revTPSS gives hexagonal ZnTiO3 (-1% uniaxial strain along [0001]) a calculated energy gap of 3.28 eV. As measured, unstrained ZnTiO3 (R-3) has a band gap of 3.06 eV.

HSE06 hybrid DFT gives MgIn3 [Pm-3m] a calculated energy gap of 0.00 eV.

DFT (PBEsol) predicts that Cr3Ge (chromium germanide) [Fm-3m] has a net spin moment of 0.44 μB per atom.

DFT-LDA gives ZnSe (zinc selenide) [P6_3mc] (-1.6% uniaxial strain along [11-20]) a calculated energy gap of 1.12 eV. Measurements on unstrained ZnSe (phase not stated) find a band gap of 2.8 eV (77 K).

HSE06 hybrid DFT predicts that ordered MnAl0.5In0.5 [P4/mmm] has an average volume per atom of 18.2 A^3/atom.

LAK gives Mg6TiO8 (magnesium titanium oxide) [Fm-3m] (+2% uniaxial strain along [001]) (remark: doubtful) an electron band mass of 3.22 mₑ.

HSE06+D3 predicts that S1 Se1 [P1] has a unit-cell parameter a of 4.604 Å, a unit-cell parameter b of 4.653 Å, a c of 9.235 Å, a volumetric mass density of 3.178 g/cm3, a mean nearest-neighbour distance of 2.145 Å and a shortest Se–X distance (X in the first shell) of 2.198 Å. Experiment gives S1 Se1 (phase not stated) a density of 3.29 g/cm³.

r2SCAN meta-GGA gives NaSrSb (sodium strontium antimonide) [P6_3/mmc] (-0.5% uniaxial strain along [1-100]) an average volume per atom of 31.9 A^3/atom.

DFT-LDA gives TaCrGe (tantalum chromium germanide) [P-62m] a D(E) averaged from about 0.2 eV below to about 0.2 eV above E_F of 0.563 states/eV per atom.

rev-vdW-DF2 predicts that HfTaSnSe6 (hafnium tantalum tin selenide) [Cm] (at 4.5 GPa) has an average volume per atom of 22.3 A^3/atom.

DFT (PBEsol) gives MnGa4 intermetallic [Im-3m] (+2% biaxial strain in the (110) plane, other dimensions held) (remark: not the ground state) a D(E) averaged from about 0.2 eV below to about 0.2 eV above E_F of 0.445 states/eV per atom, a spin polarisation near the Fermi level of 47.90 %, a highest spin magnetic moment among all atomic sites of 0.644 μB, a magnetocrystalline anisotropy per atom (positive favours an easy axis over an easy plane) of 0.002 meV per atom, a uniaxial magnetocrystalline anisotropy constant K_u (positive for easy axis) of 0.015 MJ/m³ and an orbital magnetic moment μ_L of the most magnetic species of -0.007 μB. As measured, unstrained MnGa4 (cubic PtHg4 type, Im-3m) has an ordered moment of 0.8 μB (for Mn, 1.5 K, neutron powder diffraction).

PET-OMat-S (machine-learned potential) gives Mg2Al2MnS6 (magnesium aluminum manganese sulfide) [C2/m] an average volume per atom of 18.3 A^3/atom.

WC predicts that CaSc2FeO6 (calcium scandium iron oxide) [R-3] has a net spin moment of 0.20 μB per atom.

PET-MAD-S 1.6 (machine-learned potential) gives WMo5N3 (tungsten molybdenum nitride) [P3m1] a C44 of 90.52 GPa, a Hill-averaged Poisson ratio of 0.333, a v_L (polycrystal) of 5.941 km/s, a transverse sound velocity v_t of the polycrystalline aggregate of 2.974 km/s and a Debye temperature from elastic constants of 434.7 K.

DFT (PBEsol) predicts that Na5CuAs2 [R-3m] has an average volume per atom of 22.4 A^3/atom.

r2SCAN meta-GGA predicts that CaYFe2O5 (calcium yttrium iron oxide) [P4/mmm] has an average volume per atom of 11.9 A^3/atom.

DFT-LDA predicts that C18H12N4 [P-1] (remark: doubtful: it includes the strain energy of another functional's geometry) has a formation energy of 0.09 eV/atom.

r2SCAN meta-GGA predicts that ordered Mg2Sn0.5Si0.5O4 [P3m1] (-1% uniaxial strain along [1-100]) has a mean transverse normal strain of 0.352 %.

PET-OMat-S (machine-learned potential) predicts that Heusler MnCo2Si (+2.4% biaxial strain in the (001) plane) has an energy difference ΔE with respect to the unstrained lattice of 9.819 meV per atom and an average in-plane normal stress (+ tensile, − compressive) of 5.959 GPa.

r2SCAN+rVV10 predicts that Bi2 Ge3 Te6 [R-3m] has an average volume per atom of 30.3 A^3/atom. Measurements on Bi2 Ge3 Te6 (R3m) find a volume of 28.37 Å³/atom (diffraction).

SOGGA11 predicts that MnPtCoSn intermetallic [F-43m] has a formation energy of -0.31 eV/atom.

vdW-DF3-opt1 gives Ni2GeS4 [Fd-3m] (-3% biaxial strain in the (001) plane) (remark: doubtful) an energy difference ΔE with respect to the unstrained lattice of 3.167 meV per atom.

SevenNet-l3i5 (machine-learned potential) predicts that Ca3AlN3 (calcium aluminum nitride) [Cmcm] (remark: without LO-TO splitting) has an ω_max(Γ) of 731 cm⁻¹.

DFT-LDA predicts that FeN [I4/mmm] has a D(E) averaged from about 0.4 eV below to about 0.4 eV above E_F of 1.236 states/eV per atom and a highest spin magnetic moment among all atomic sites of 1.786 μB.

r2SCAN meta-GGA gives CaLaGaSi (calcium lanthanum gallium silicide) [Amm2] a unit-cell parameter a of 4.094 Å, a unit-cell parameter b of 4.557 Å, a c of 11.15 Å, a volumetric mass density of 4.418 g/cm3 and a mean nearest-neighbour distance of 2.860 Å.

DFT (PBEsol) gives Fe3AlInSi3 [P-1] (-1% biaxial strain in the (001) plane) an average volume per atom of 12.6 A^3/atom.

LAK predicts that Pb3Cd2Se5 (lead cadmium selenide) [R-3m] (remark: doubtful: it includes the strain energy of another functional's geometry) has a formation energy of -0.66 eV/atom.

DFT (PBEsol) predicts that Al4 As6 B1 In1 [Cm] has a median of the optical transition energies of 4.020 eV.

MACE-MPA-0 (machine-learned potential) predicts that rocksalt SnS [Fm-3m] (at 1.5 GPa) has an average volume per atom of 24.5 A^3/atom. In experiments on SnS (Fm-3m) at ambient pressure, the volume is 24.39 Å³/atom (diffraction).

r2SCAN+SOC gives Nb3Ru4Zn intermetallic [R-3m] an average volume per atom of 15.1 A^3/atom.

DFT (PBEsol) predicts that Mg2Hg3ZnS6 (magnesium mercury zinc sulfide) [P3m1] has an average volume per atom of 23.4 A^3/atom.

PET-OMat-S (machine-learned potential) predicts that RuTi3Ni4Ge4 (ruthenium titanium nickel germanide) [P3m1] has a lowest Γ-point phonon frequency excluding acoustic modes (imaginary reported as negative) of 24.72 cm⁻¹.